With HSE06@PBE, we obtain for magnesium cadmium telluride (MgCd2Te3) (P3m1, no. 156) (+1% (0001) biaxial strain) a theoretical direct band gap of 1.819 eV.
When unstrained AlLiO2 (P41212) is measured, the volume is 10.52 Å³/atom (diffraction). Calculations on α-AlLiO2 (R-3m, no. 166) (-0.75% (0001) biaxial strain) with PBEsol yield a volume per atom of 8 Å³ per atom.
Calculations on Al2NP (P3m1, no. 156) (+2% (0001) biaxial strain) with r2SCAN (remark: without LO-TO splitting) yield a highest phonon wavenumber at q = 0 (without LO–TO splitting) of 663 cm-1.
Calculations on zinc gallium indium oxide (Zn2GaIn3O8) (R-3m, no. 166) (-2.4% (0001) biaxial strain) with r2SCAN yield a strain energy per atom of 13.91 meV per atom and a mean in-plane stress σ∥ (positive = tensile) of -7.689 GPa.
Calculations on Ga2AlSbAs2 (Imm2) with PBE yield a volume per atom of 26 Å³ per atom.
Calculations on TaNbN2 (P-6m2) (-1.2% biaxial strain in the (0001) plane) with PBEsol yield a lattice parameter a of 2.893 angstrom, a lattice parameter c of 5.753 angstrom, a density of 12.02 g cm⁻³, a mean nearest-neighbour (NN) spacing of 2.203 angstrom, a smallest first-neighbour distance of tantalum of 2.203 angstrom and a distance from tantalum to the furthest atom in its first coordination sphere of 2.203 angstrom.
Calculations on tantalum antimonide (TaSb2) (C2/m, no. 12) with r2SCAN yield a mean Ta-site bond distance (CN = 9) of 2.935 angstrom.
With r2SCAN+rVV10, we obtain for CuSn3O4 (P4mm) (-1.6% biaxial strain in the (001) plane) a near-Fermi-level density of states (DOS, window half-width ≈ 0.2 eV) of 0.190 states/eV per atom.
Calculations on V4CN3 (P3m1, no. 156) (at 1.5 GPa) with r2SCAN yield a volumetric change of -0.668 %.
When unstrained LaNbO4 (monoclinic fergusonite, C2/c) is measured, the band gap is 4.35 eV (powder, UV-vis diffuse reflectance). With HSE06@PBE, we obtain for lanthanum niobium oxide (LaNbO4) (P2/c, no. 13) (keeping the YNbO4 lattice) a theoretical direct band gap of 5.791 eV.
Calculations on tantalum tungsten titanium carbide (Ta4WTiC6) (C2/m, no. 12) (-1.2% (100) biaxial strain) with r2SCAN yield a distance from tungsten to the furthest atom in its first coordination sphere of 2.234 angstrom and a strain along the (100) plane normal of 0.871 %.
With PBEsol, we obtain for a 2D slab of ordered WS1.5Se0.5 a theoretical direct band gap of 1.838 eV.
Calculations on VMoN2 (P-3m1) with PBEsol (remark: without LO-TO splitting) yield a highest phonon wavenumber at q = 0 (without LO–TO splitting) of 645 cm-1.
Calculations on zinc molybdenum tungsten nitride (Zn6MoWN8) (Pm, no. 6) (+1.5% (010) biaxial strain) with PBEsol (remark: doubtful) yield an electron effective mass of 1.57 m_0.
With rSCAN, we obtain for Cr3Hf2CN4 (R-3m, no. 166) a magnetic moment of 0.9 μB per atom.
Calculations on WMoO6 (Pm) (+3% biaxial strain in the (001) plane) with PBEsol yield a theoretical direct band gap of 2.577 eV.